Within HSE06@PBE, the (11-20) surface of rhombohedral NaAgClBr (space group R3m) (8.1 Å film) is found to have a calculated band gap of 3.74 eV.
Within HSE06@PBE, the (11-20) surface of trigonal ordered InP0.5As0.5 (space group P3m1) (6.3 Å film) is found to have a calculated band gap of 1.68 eV.
BiSbTe3 (space group R3m) was studied in revPBE+D3 (remark: doubtful: the gap is so narrow that the bands may be crossed or inverted), where its calculated band gap equals 0.09 eV.
SiGe3O8 (space group P3) was studied in r²SCANh, where its calculated band gap equals 4.85 eV.
trigonal Hf2AlRu3 (space group P-3m1) was studied in LDA, where its calculated band gap equals 0.00 eV.
Within HSE06@PBE, the (0 1 0) surface of orthorhombic GeZrO4 (space group Cmmm) (6.7 Å film) is found to have a calculated band gap of 3.66 eV.
The (0 0 1) surface of monoclinic Ga2Al2GeO8 (space group C2/m) (15.2 Å film) was studied in WC, where its calculated band gap equals 1.36 eV.
Within PBEsol, orthorhombic LaSbO4 (space group Cmc2_1) is found to have a calculated band gap of 2.31 eV.
Within PBEsol, Ta2TiGe2Si4 (space group C222) is found to have a calculated band gap of 0.00 eV.
Within HSE06@PBE, a sheet of monoclinic W2MoS3Se3 (space group Cm) (1 layer) is found to have a calculated band gap of 2.30 eV.
Experiment gives K3Sb (cubic, Fm-3m) a band gap of 1.4 eV (p-type photocathode). Within HSE06@PBE, the (110) surface of cubic K3Sb (space group Fm-3m) (11.9 Å film) is found to have a calculated band gap of 0.87 eV.
Within PBEsol0, trigonal ordered Sc0.5Ga0.5N (space group P3m1) is found to have a calculated band gap of 4.10 eV.
Within HSE06@PBE, the (1 0 0) surface of tetragonal SnSi2Ge3 (space group I-4m2) (6.1 Å film, hydrogen-capped) is found to have a calculated band gap of 1.70 eV.
A (100) film of SiO2 (about 13 Å thick) was studied in HSE06@PBE, where its calculated band gap equals 6.53 eV.
A sheet of orthorhombic ZrTiP2Cl2 (space group Pmm2) (2 layers) was studied in LDA, where its calculated band gap equals 0.00 eV.
Within r²SCAN, the (100) surface of Sr2HfSnO6 (space group I4/m) (8.7 Å film) is found to have a calculated band gap of 3.09 eV.
Bi6Sb2SeSTe10 (space group P1) was studied in HSE03, where its calculated band gap equals 0.45 eV.
In experiments on bulk CuAlS2 (I-42d), the band gap is 3.49 eV (300 K, optical). The (1 1 0) surface of chalcopyrite CuAlS2 (space group I-42d) (7.6 Å film) was studied in PW91+U, where its calculated band gap equals 2.34 eV.
In the lab, bulk LaNbO4 (monoclinic fergusonite, C2/c) shows a band gap of 4.35 eV (powder, UV-vis diffuse reflectance). The (001) surface of LaNbO4 (space group I41/a) (8.6 Å film) was studied in PBE0@PBE, where its calculated band gap equals 6.69 eV.
The (0 1 0) surface of monoclinic Ga4PAsSb2 (space group Cm) (8.3 Å film) was studied in rSCAN, where its calculated band gap equals 1.05 eV.
The (010) surface of SnGeO4 (space group Cmmm) (13.1 Å film) was studied in HSE06@PBE, where its calculated band gap equals 2.51 eV.
As measured, bulk RuB2 (Pmmn) has a band gap of 0 eV (a metal, no gap). Within r²SCAN+rVV10, the (1 0 0) surface of orthorhombic RuB2 (5.7 Å film) is found to have a calculated band gap of 0.00 eV.
trigonal Mg6Te5Se (space group P31m) was studied in PBE0@PBE, where its calculated band gap equals 3.72 eV.
A sheet of In5GaSe6 was studied in PBE0@PBE, where its calculated band gap equals 2.83 eV.